First-principles data

According to SevenNet-0 (machine-learned potential), Ta2NbC3 (space group P-3m1) has a lowest optical phonon frequency at Γ (imaginary shown as negative) of 78.32 cm⁻¹.

At the DFT-LDA level, CrFeAs2 (space group Pmc21) shows a calculated energy gap of 0.00 eV.

At the DFT (PBEsol) level, Sc2InAl2N5 (space group C2/m) shows an electron band mass of 0.55 m_0.

According to MACE-MPA-0 (machine-learned potential), the point defect Cu(i) (q = 0) in Ga2AlN3 (space group Cm) (36-atom cell, from the pure elements) has a formation enthalpy of 4.35 eV.

At the DFT (PBE) level, a two-dimensional crystal of CaCdBr4 shows a VBM depth below vacuum of 7.42 eV.

According to r2SCAN meta-GGA, the point defect Ge(Si) (q = 0) (next to 1 Mo, 5 Si and 4 W) in W2MoGeSi5 (space group Cm) (27-atom cell, from the pure elements) has a formation enthalpy of 0.73 eV.

At the r2SCAN meta-GGA level, the (11-20) facet of AlZr (space group P-6m2) (9.2 Å film) shows a density of electronic states g(E) within roughly 0.2 eV on either side of the Fermi level of 0.721 states/eV per atom.

At the PBE0@PBE level, a two-dimensional crystal of Sn3SSe5 (space group P31m) (2 layers) shows a calculated energy gap of 2.23 eV. When bulk Sn3SSe5 (alloy, P-3m1) is measured, the optical gap is 1.41 eV (300 K, piezoreflectance).

According to SevenNet-l3i5 (machine-learned potential), Ti2NbCo9 (space group Cmmm) has a K0 of 166 GPa.

According to DFT (PBEsol), ordered ZnS0.6Se0.2Te0.2 (space group Imm2) has a VRH shear modulus G of 29.56 GPa, a Young's modulus E in the Hill approximation of 77.08 GPa, a Poisson's ratio (Voigt–Reuss–Hill average) of 0.304, an isotropic aggregate VP of 4.641 km/s and a S-wave velocity of the polycrystalline material of 2.463 km/s.

According to PBE0@PBE, orthorhombic BaCl2 has a calculated energy gap of 7.14 eV.

According to optB86b-vdW, the (010) facet of ordered PdGe0.5Si0.5 (space group Pmc21) (12.6 Å film) has a calculated energy gap of 0.00 eV.